First-principles data

Within DFT-r2SCAN, rokühnite (H4FeO2Cl2) (remark: doubtful) is found to have a lattice constant b of 8.636 Å. When it is measured, b = 8.548, c = 3.637 Å (X-ray diffraction, on the paper's own axes).
CoNi2Pd (space group P4/mmm, No. 123) was studied in MACE-MPA-0 (machine-learned potential), where its shear modulus (Hill average) equals 91.31 GPa, its Young's modulus (Hill average) equals 237.6 GPa, its elastic constant C11 equals 334.7 GPa, its elastic constant C12 equals 100.5 GPa, its elastic constant C13 equals 160.6 GPa and its elastic constant C33 equals 278.5 GPa.
TaW3S8 (space group P-6m2, No. 187) was studied in DFT-HSE06, where its calculated band gap equals 0.0 eV.
Fe2As2O7 (space group P2_1/c, No. 14) (same cell size and shape as Fe2P2O7) was studied in DFT-r2SCAN, where its density of states within about 0.4 eV of the Fermi level equals 0.214 states/eV per atom, its spin polarisation near the Fermi level equals -94.59 % and its largest spin moment on one atom equals 3.634 μB.
XeC2O4F2 (space group C2/m, No. 12) ((100) in-plane biaxial strain of -1.5%) was studied in rVV10, where its mean electron mass equals 2.34 m_e.
Within DFT-r2SCAN, Ni2Pd2Au3In2 (space group P-1) (P-1 order with 43% unlike pairs) is found to have a density of states within about 0.4 eV of the Fermi level of 0.454 states/eV per atom and an energy relative to the Cm order of -17.62 meV/atom.
Within rev-vdW-DF2, HfPtO4 (space group C2/m) is found to have an energy of formation of -2.0 eV/atom.
In5GaAs2Sb4 (space group Pm, No. 6) was studied in DFT-HSE06 (remark: doubtful), where its density of states within about 0.4 eV of the Fermi level equals 0.401 states/eV per atom.
Within DFT-r2SCAN, CdSnSTe (space group R3m) is found to have a density of 6.192 g/cm³, a mean distance to the nearest neighbour of 2.925 Å, a lattice constant a of 4.224 Å, a lattice constant c of 40.68 Å and a mean distance from the Cd site to its 6 nearest neighbours of 2.970 Å.
Within DFT-r2SCAN, ordered HgIn0.5Al0.5Cl2 (space group Cm, No. 8) is found to have a calculated band gap of 1.4 eV.
Within SOGGA, Ag2CuSn2 (space group C2/m) (on the lattice of Ag2CuAl2) is found to have a calculated band gap of 0.0 eV.
Within rVV10, tungsten(VI) oxytetrafluoride (WOF4) (space group C2/c, No. 15) is found to have a volume of 15 Å³/atom. In the lab, WOF4 (C2/m) shows a volume of 14.86 Å³/atom (diffraction).
paratellurite (tellurium(IV) oxide) (uniaxial [001] strain of -2%) was studied in DFT-HSE06, where its volume equals 15 Å³/atom. In experiments on unstrained TeO2 (P41212), the volume is 14.66 Å³/atom (diffraction).
AuZnInSe3 (space group Cc, No. 9) (P1 ordered phase, 71% dissimilar pairs) was studied in DFT-HSE06, where its calculated band gap equals 0.5 eV.
TaNbAs2 (space group Pc) (on the lattice of TaNbP2) was studied in DFT-r2SCAN, where its calculated band gap equals 0.0 eV.
Within SevenNet-l3i5 (machine-learned potential), Fe3Pt8 (space group C2/m) is found to have a shear modulus (Hill average) of 51.20 GPa, a Young's modulus (Hill average) of 142.2 GPa, a Poisson's ratio (Hill average) of 0.389, a longitudinal speed of sound in a polycrystal of 3.965 km/s, a transverse speed of sound in a polycrystal of 1.691 km/s and an elastic Debye temperature of 233.0 K.
copper trifluoride (CuF3) (space group C2/m, No. 12) was studied in HSE06+D3(BJ) (remark: doubtful: the result may have an error that comes from the set-up or the analysis), where its median energy of the optical transitions equals 5.820 eV.
Within rMS-RPBEl, BaMg5Ga2 (space group Immm) (remark: doubtful: it includes the strain energy of another functional's geometry) is found to have an energy of formation of -0.2 eV/atom.
α-magnesium pyrovanadate (uniaxial [010] strain of -1%) was studied in DFT (LDA), where its volume equals 11 Å³/atom. Experimentally, unstrained Mg2V2O7 (P21/c) has a volume of 11.74 Å³/atom (diffraction).
In2PbMnCl6 (space group R-3, No. 148) was studied in DFT-r2SCAN, where its lattice constant a equals 7.630 Å, its lattice constant c equals 17.32 Å, its density equals 4.019 g/cm³ and its mean distance to the nearest neighbour equals 2.690 Å.
Within HSE06+D3, C4H9N5 (space group C2/c) (-1% biaxial strain in the (001) plane) is found to have a lattice constant a of 15.86 Å, a lattice constant b of 6.040 Å, a lattice constant c of 12.81 Å, a density of 1.387 g/cm³, a mean distance to the nearest neighbour of 1.150 Å and a shortest distance from H to its first shell of neighbours of 1.065 Å.
Within DFT (LDA), nitrogen(IV) oxide (NO2) (space group P-1, No. 2) (at 4.5 GPa) is found to have a volume of 10 Å³/atom. Experiment gives NO2 (P21/c) at ambient pressure a volume of 13.54 Å³/atom (228 K, diffraction).
Within LDA (VWN), ordered HgSnS0.5Te1.5 (space group Pmmm, No. 47) is found to have a density of states within about 0.2 eV of the Fermi level of 0.396 states/eV per atom.
Mo3Rh2Cu3 (space group R32, No. 155) was studied in optB88-vdW, where its density of states within about 0.2 eV of the Fermi level equals 0.769 states/eV per atom.
Within r²SCAN+rVV10, CaAg2Si2 (space group I4/mmm) (+1.2% biaxial strain in the (100) plane) is found to have a volume of 19 Å³/atom.
ordered Hg0.25Zn0.75S0.5Se0.5 (space group Pmm2, No. 25) was studied in DFT-r2SCAN, where its volume equals 23 Å³/atom.
Si3Ge5 (space group R3m) (-1.5% biaxial strain in the (0001) plane) was studied in GW (G0W0@r²SCAN), where its calculated band gap equals 0.8 eV.
Hf5Fe4Ga (space group P4/mmm, No. 123) was studied in DFT (LDA), where its energy of formation equals -0.4 eV/atom.
SnSi5Ge6 (space group P3m1, No. 156) was studied in DFT-PBEsol, where its volume equals 22 Å³/atom.
BaCaMnCoO5 (space group I4/mmm) (+1% uniaxial strain along [001]) was studied in DFT-HSE06, where its net moment equals 0.8 μB/atom.
BaSc2FeO6 (space group R-3, No. 148) was studied in DFT-PBEsol, where its energy of formation equals -2.6 eV/atom.
ordered RbTe0.5Se0.5S2 (space group P1, No. 1) was studied in PET-OMat-S (machine-learned potential), where its volume equals 33 Å³/atom.